Simulation summary

cubic perovskite lanthanum gallate
functional: HSE06 hybrid DFT
calculated least direct gap: 5.00 eV
density: 7.34 g/cm³
energy above competing phases: 60 meV/atom
experiment: LaGaO3 (Pnma): band gap = 4.4 eV; LaGaO3 (perovskite, Pnma): density = 7.208 g/cm³ (from unit-cell volume)

tetragonal Li2In3 intermetallic (I4/mmm, No. 139)
functional: r2SCAN meta-GGA
volume: 21.0 Å³ per atom

cubic SrPtBe intermetallic (P2_13, No. 198)
functional: r2SCAN meta-GGA
net moment: 0.00 μB per atom

rhombohedral Ba3Zn2As2O2 (R-3m, No. 166)
functional: DD-r2SCANH with spin-orbit coupling
calculated band gap: 1.56 eV

monoclinic rubidium sodium titanium oxide (RbNaTiO3) (C2/c, No. 15)
functional: r2SCAN+rVV10
volume: 14.6 Å³ per atom

monoclinic BiIBr2 (C2/m, No. 12)
functional: r2SCAN+D3
mean electron mass: 0.50 electron masses

Pb2Bi2HgSe5 (R-3m)
functional: r2SCAN meta-GGA
calculated band gap: 0.61 eV

orthorhombic sodium gallium sulfide (NaGaS) (Cmcm, No. 63)
functional: r2SCAN meta-GGA
net moment: 0.00 μB per atom

tetragonal lithium indium antimonide (LiIn2Sb) (P4/mmm, No. 123)
functional: r2SCAN meta-GGA
volume: 24.0 Å³ per atom

beta-MnS (F-43m)
functional: r2SCAN+rVV10
density: 3.45 g/cm³
energy above competing phases: -66 meV/atom
cohesive energy: 4.37 eV/atom
experiment: density = 3.3 g/cm³ (β, cubic, 298 K); MnS (Fm-3m): cohesive energy = 185 kcal/mol, or 4.01 eV per atom (six-coordinate structure)

Al2TeO6 (P-31m)
functional: r2SCAN meta-GGA
remark: without LO-TO splitting
top optical phonon: 776 cm⁻¹

hexagonal aluminum hafnium nitride (AlHf3N2) (P6_3/mmc, No. 194)
functional: r2SCAN meta-GGA
net moment: 0.00 μB per atom

rhombohedral strontium tellurite (SrTeO3) (R3m, No. 160)
functional: HSE06 hybrid DFT
volume: 18.9 Å³ per atom
experiment: SrTeO3 (C2): volume = 17.89 Å³/atom (295 K, diffraction)

tetragonal cobalt nickel beryllium silicide (CoNiBeSi) (P4/nmm, No. 129)
functional: r2SCAN meta-GGA
mean linear thermal expansion at 300 K in the full quasi-harmonic approximation by r2SCAN: 10.3 10⁻⁶/K
share of the positive part of the expansion at 300 K that modes with a negative Grüneisen parameter cancel, by r2SCAN: 0.0 %

orthorhombic magnesium zinc arsenide (MgZnAs4) (F222, No. 22)
functional: r2SCAN, on the structure from HSE06, of the electrons alone, at long wavelengths
refractive index in r2SCAN: 3.332
birefringence in r2SCAN: 0.317

tetragonal Os2AgAu2Al3 intermetallic (P4mm, No. 99)
functional: r2SCAN meta-GGA
density: 13.26 g/cm³
energy above competing phases: 43 meV/atom
cohesive energy: 4.93 eV/atom
states at Fermi level: 0.35 per eV per atom

orthorhombic mercury lead phosphide (HgPbP14) (Pnma, No. 62), temperature: 300
functional: Boltzmann equation in PET-MAD, on a structure that the potential relaxed and DFT didn't
mean lattice thermal conductivity at 300 K by the Boltzmann equation in a learned potential: 2.59 W/(m K)
lattice thermal conductivity in its best direction at 300 K by the Boltzmann equation in a learned potential: 6.40 W/(m K)
lattice thermal conductivity in its worst direction at 300 K by the Boltzmann equation in a learned potential: 0.65 W/(m K)
ratio of the best direction's lattice thermal conductivity to the worst's at 300 K by the Boltzmann equation in a learned potential: 9.83
mean lattice thermal conductivity with one isotope of each element at 300 K by the Boltzmann equation in a learned potential: 2.59 W/(m K)
mean width of the phonons, as a share of their frequency, at 300 K by the Boltzmann equation in a learned potential: 1.8 %

triclinic SbAsO2F2 (P-1, No. 2)
functional: HSE06 hybrid DFT
calculated band gap: 4.88 eV

rhombohedral sodium gold sulfide (Na3AuS2) (R-3c, No. 167)
functional: r2SCAN+rVV10
static permittivity: 7.1

monoclinic sodium lithium thallium chloride (NaLi2TlCl6) (C2/m, No. 12)
functional: r2SCAN+rVV10
net moment: 0.00 μB per atom

Hf2SnN MAX phase (P63/mmc), compare: mixture
functional: BEEF-vdW against the same mixture
energy in BEEF-vdW above the mixture of its competing phases: 41 meV per atom

cubic YbNi intermetallic (Pm-3m, No. 221)
functional: r2SCAN+rVV10
volume: 17.9 Å³ per atom

Sc2Se3 (R-3)
functional: a learned potential, harmonic, on a structure that the potential relaxed and DFT didn't
lowest optical phonon at Γ (negative if imaginary) by a learned potential: 51 cm⁻¹
highest phonon at Γ without the LO shift by a learned potential: 353 cm⁻¹
lowest phonon among the waves that double the cell (negative if imaginary) by a learned potential: 34 cm⁻¹
most imaginary phonon (negative, or 0 if there is none) by a learned potential: 0 cm⁻¹
top of the phonon spectrum by a learned potential: 353 cm⁻¹
mean phonon frequency by a learned potential: 171 cm⁻¹

PbTaSe2 (P-6m2)
functional: DFT (PBEsol)
resistivity at 300 K of a square wire 8 nm wide: 43.7 μΩ cm

Ca3Y(BO3)3 (Amm2)
functional: r2SCAN meta-GGA
energy of formation: -3.17 eV per atom

hexagonal barium platinum copper phosphide (Ba2PtCuP2) (P-6m2, No. 187)
functional: r2SCAN+rVV10
energy of formation: -1.04 eV per atom

orthorhombic cesium cobalt titanium oxide (CsCoTi2O6) (Immm, No. 71)
functional: r2SCAN+rVV10
energy of formation: -2.65 eV per atom

orthorhombic cesium peroxide (Cs2O2) (Immm, No. 71)
functional: r2SCAN meta-GGA
electronic permittivity: 2.97
lowest optical vibration at Γ: 69 cm⁻¹
highest vibration at Γ, with the longitudinal shift: 822 cm⁻¹
mean frequency of the polar vibrations: 163 cm⁻¹

Mg3AsBr3 (Pm-3m)
functional: r2SCAN+rVV10
density: 3.94 g/cm³
energy above competing phases: 82 meV/atom
cohesive energy: 3.15 eV/atom

hexagonal aluminum monoselenide (AlSe) (P6_3/mmc, No. 194)
functional: a calculation of effective masses (r2SCAN on HSE06's structure, without spin-orbit coupling)
mean hole mass in r2SCAN: 1.08 mₑ
density-of-states mass of the electrons: 1.60 mₑ
electron mass in the lightest direction: 0.52 mₑ
electron mass in the heaviest direction: 1.04 mₑ
electrons' distance to the next band at their edge: 0.21 eV
density-of-states mass of the holes: 4.42 mₑ

triclinic Cu2As3P (P-1, No. 2)
functional: r2SCAN meta-GGA
density: 5.70 g/cm³
cohesive energy: 3.33 eV/atom

trigonal LaAuSiH (P3m1, No. 156)
functional: r2SCAN meta-GGA
phonon-limited resistivity at 300 K along the best direction in r2SCAN: 31.66 μΩ cm
ratio of the highest to the lowest resistivity by direction in r2SCAN: 2.82
phonon-limited resistivity at 77 K by Ziman's formula in r2SCAN: 9.73 μΩ cm
rise of the phonon-limited resistivity with temperature at 300 K in r2SCAN: 0.401 % per K
Drude lifetime of the electrons at 300 K in r2SCAN: 5.0 fs
plasma energy in r2SCAN: 4.20 eV